Simulation summary

Compound; Symmetry; System; Functional; DFT-LDA bandgap Eg [eV]; experimental value
Pd₃SrLi₉; C2/m; compare: elements; DFT (LDA); 0.00; -
Al₂₄AgTi₇; P4/mmm; compare: mixture; DFT (LDA); 0.00; -
perovskite-type YRh3B; Pm-3m; compare: elements; DFT (LDA); 0.00; band gap = 0 eV (a metal, no gap)
Al₂CoY; Cmcm; compare: mixture; DFT (LDA); 0.00; -